Calculated properties

The (001) surface of rutile HfO2 [P42/mnm] (8.0 Å film) was studied in DFT-LDA, where its electron affinity (EA) equals 2.4 eV. Experiment gives HfO2 (phase not stated) an electron affinity of 2.7 eV. Within GGA-PBE, In₄BrClI₂ [Cm] (remark: doubtful: it includes the strain energy of another functional's geometry) is found to have a ΔE_f of -0.7 eV atom⁻¹. Within r2SCAN meta-GGA, RuSrO₃ [I4/mcm] is found to have a magnetic moment of 0.4 μB/atom. Experimentally, RuSrO3 (orthorhombic distorted perovskite (GdFeO3 type), Pnma) has a saturation moment per atom of 0.28 μB (high-field magnetization). Within DFT-LDA, a Bi substitutional on Cd (Bi_Cd) (site 8 of 8) in Cd₈S₅Se₃ [Pm] (1/16 substitution) is found to have an a of 6.866 Å, a cell length b of 4.131 Å, a c-axis length of 14.42 Å, an average bond length at the dopant site (4 nearest neighbors) of 2.787 Å and a relative change in volume per atom of 1.279 %. Pt₂GeSi [Pmn2₁] was studied in GGA-PBE, where its mean density of states in a window of roughly ±0.2 eV centred on E_F equals 0.228 states/eV per atom. A sheet of α-GeSe [Pnma] (3 layers) was studied in rev-vdW-DF2, where its E_vac − E_VBM equals 4.7 eV. When GeSe (orthorhombic (GeS-type, Pnma)) is measured, the ionisation energy is 5.47 eV (photoemission). Within MS2, TiHfSr₂O₆ [I4/m] (remark: doubtful: it includes the strain energy of another functional's geometry) is found to have a ΔE_f of -3.5 eV atom⁻¹. Ga₂CuLiS₄ [Fmm2] was studied in rSCAN, where its computed energy gap equals 1.5 eV. The (11-20) surface of ZnSiN2 [R3m] (6.1 Å film) was studied in DFT-LDA, where its E_surf equals 1.5 J/m². Within r2SCAN meta-GGA, HgZn₃Na₄As₄ [I4̄2m] is found to have a directional harmonic mean hole mass ⟨1/m_h*⟩⁻¹ of 0.155 m0 and a ΔH_mix relative to NaZnAs (P4/nmm) and NaHgAs (P4/nmm) of 12.09 meV per atom. Within r2SCAN meta-GGA, a (001)-oriented SnMnCu₂ surface [Cmcm] (8.6 Å slab) is found to have a WF of 4.3 eV. The (11-20) surface of YAlInN3 [P3m1] (4.8 Å film) was studied in GGA-PBEsol, where its mean nearest-neighbor separation equals 2.070 Å, its z_max − z_min of the slab's atomic positions equals 3.457 Å and its minimum interatomic distance equals 1.937 Å. Within GGA-PBEsol, a Ce substitutional on In (Ce_In) in corundum-type In₂O₃ (1/12 substitution) (remark: doubtful) is found to have a total spin moment m_s of the cell of 0.435 μ_B and a largest on-site spin moment of 0.466 μ_B. An ultrathin sheet of beta-GaSe [P6₃/mmc] (4 ML) was studied in r2SCAN meta-GGA, where its electron affinity (EA) equals 3.9 eV. In experiments on GaSe (phase not stated), the electron affinity is 3.35 eV. a (111)-oriented cuprite-structure Ag₂O surface (5.4 Å slab) was studied in DFT-LDA, where its mean nearest-neighbor separation equals 2.019 Å, its z_max − z_min of the slab's atomic positions equals 4.089 Å and its minimum interatomic distance equals 1.993 Å. An ultrathin sheet of BN [Fmm2] (3 ML) was studied in rev-vdW-DF2, where its cleavage energy E_cl equals 0.4 J/m². An ultrathin sheet of Sb₂Se₃ [Pnma] (2 ML) was studied in PBE+D3(BJ), where its computed energy gap equals 0.7 eV. Experiment gives bulk Sb2Se3 (Pnma) a band gap of 1.18 eV (298 K). a (112̄0)-oriented In₂PAs surface [R3m] (10.6 Å slab) was studied in rev-vdW-DF2, where its electron affinity (EA) equals 4.4 eV. Within SevenNet-l3i5 (machine-learned potential), a neutral Si-on-Ge antisite (Si_Ge) (site 1 of 2) in SiGe₅N₈ [I4̄] (supercell size: 28 atoms, reference: pure elements) is found to have a defect formation energy of -2.2 eV. A neutral vacancy on the Li sublattice (V_Li) in AlLaLi₂ [Fm3̄m] (supercell size: 32 atoms) was studied in optB88-vdW, where its mean density of states in a window of roughly ±0.4 eV centred on E_F equals 0.518 states/eV per atom. Within r2SCAN+rVV10, Bi substituting for Sn (next to 1 S and 5 Se) in TiSn2SSe5 [Cm] (1 in 6) (remark: doubtful: it includes the strain energy of another functional's geometry) is found to have a ΔE_sub of 0.8 eV. A (100)-oriented surface of insoluble anhydrite (CaSO₄) (10.5 Å slab) was studied in DFT-LDA, where its E_vac − E_VBM equals 7.7 eV. Within HSE06@PBE, a (112̄0)-oriented Sn₂GeSeTe₂ surface [P3m1] (4.3 Å slab) is found to have an E_vac − E_VBM of 5.0 eV. a (100)-oriented CaN₂ surface [I4/mmm] (7.1 Å slab) was studied in PBE+D4, where its WF equals 2.5 eV. A (101̄0)-oriented surface of nickeline (NiAs) [P6₃/mmc] (12.7 Å slab) was studied in PET-OMAD-S (machine-learned potential), where its E_surf equals 0.9 J/m². Within GGA-PBEsol, CaCd2Sb2 [P-3m1] is found to have an average volume per atom of 28 Å³/atom. Measurements on it find a volume of 28.44 Å³/atom (diffraction). a (100)-oriented MnP-type SnPd surface (9.3 Å slab) was studied in GGA-PBE, where its WF equals 4.3 eV. The (100) surface of Zn5S2Se2Te [Imm2] (6.0 Å film) was studied in optB88-vdW, where its E_vac − E_VBM equals 5.4 eV. An ultrathin sheet of ZrHfSe₄ [C2/m] (2 ML) was studied in HSE06@PBE, where its computed energy gap equals 1.1 eV. Within SevenNet-0 (machine-learned potential), Al₂PtCo [P4/mmm] is found to have a Voigt–Reuss–Hill shear modulus of 35.61 GPa, a Hill-averaged Young's modulus of 99.81 GPa, a single-crystal elastic constant C11 of 180.8 GPa, a single-crystal elastic constant C12 of 151.5 GPa, a single-crystal elastic constant C13 of 164.6 GPa and a single-crystal elastic constant C33 of 218.2 GPa. CoRhFe₂ [Fm3̄m] was studied in MACE-MPA-0 (machine-learned potential), where its bulk modulus B equals 216 GPa. A neutral vacancy on the Zr sublattice (V_Zr) in TiZrN [Cmmm] (supercell size: 24 atoms) was studied in GGA-PBE, where its mean density of states in a window of roughly ±0.4 eV centred on E_F equals 0.632 states/eV per atom.